When GaInSc$_2$O$_6$ [R3] is calculated with PW91, the computed band gap is 3.80 eV.
When NiAs-type BiNi [P63/mmc] is calculated with MACE-MPA-0 (machine-learned potential), the volume is 19.9 Å³ per atom.
We ran PBE+U on cryolite-type GdNa$_3$Br$_6$ and found that its lattice constant a is 7.323 Å, its lattice constant b is 7.791 Å, its lattice constant c is 13.15 Å and its β of the conventional cell is 123.2 °. As measured, GdNa3Br6 (P21/c) has b = 7.741 Å (X-ray diffraction, on the paper's own axes).
When NbMnSi$_2$ [P2$_1$] (under uniaxial strain of -0.8% in the [010] direction) is calculated with DFT-PBEsol, the lattice constant a is 4.764 Å, the lattice constant b is 4.767 Å, the lattice constant c is 4.782 Å, the density is 6.243 g/cm³, the mean distance to the nearest neighbour is 2.382 Å and the shortest distance from Mn to its first shell of neighbours is 2.282 Å.
We ran PET-MAD-S 1.6 (machine-learned potential) on an atomically thin sheet of BiSb$_3$Se$_2$Te$_4$ (uniaxial Δa/a$_0$ = +1% at fixed transverse dimensions, with a the shortest lattice vector) and found that its energy relative to the unstrained cell is 0.534 meV/atom and its uniaxial stress, positive in tension is 0.547 N/m.
When Ruddlesden-Popper SnBa$_2$O$_4$ is calculated with DFT-PBEsol (remark: without LO-TO splitting), the highest zone-center phonon frequency is 605 cm⁻¹.
We ran DFT (LDA) on YSi2 [P6/mmm] (+3% biaxial strain in the (0001) plane, other dimensions held) and found that its lowest optical phonon at the zone centre (negative if imaginary) is 133.8 cm⁻¹.
We ran MACE-MPA-0+D3(BJ) (machine-learned potential) on brownmillerite In$_2$Ba$_2$O$_5$ (under uniaxial strain of +1.5% in the [001] direction) and found that its energy relative to the unstrained cell is 1.368 meV/atom and its uniaxial stress, positive in tension is 1.671 GPa.
We ran DFT-PBE on CrMoB$_4$ [P6/mmm] and found that its lattice constant a is 3.021 Å, its lattice constant c is 6.305 Å, its density is 6.370 g/cm³, its mean distance to the nearest neighbour is 1.947 Å, its shortest distance from Cr to its first shell of neighbours is 2.294 Å and its longest distance from Cr to its first shell of neighbours is 2.294 Å.
We ran PBE+U on VMn$_3$TlO$_6$ [Cm] and found that its volume is 13.8 Å³ per atom.
When an atomically thin sheet of ZrTe$_2$ is calculated with DFT-PBEsol (remark: without LO-TO splitting), the highest zone-center phonon frequency is 218 cm⁻¹.
When SnCu$_2$Au [Ama2] is calculated with TPSS, the density of states within about 0.2 eV of the Fermi level is 0.258 states/eV per atom.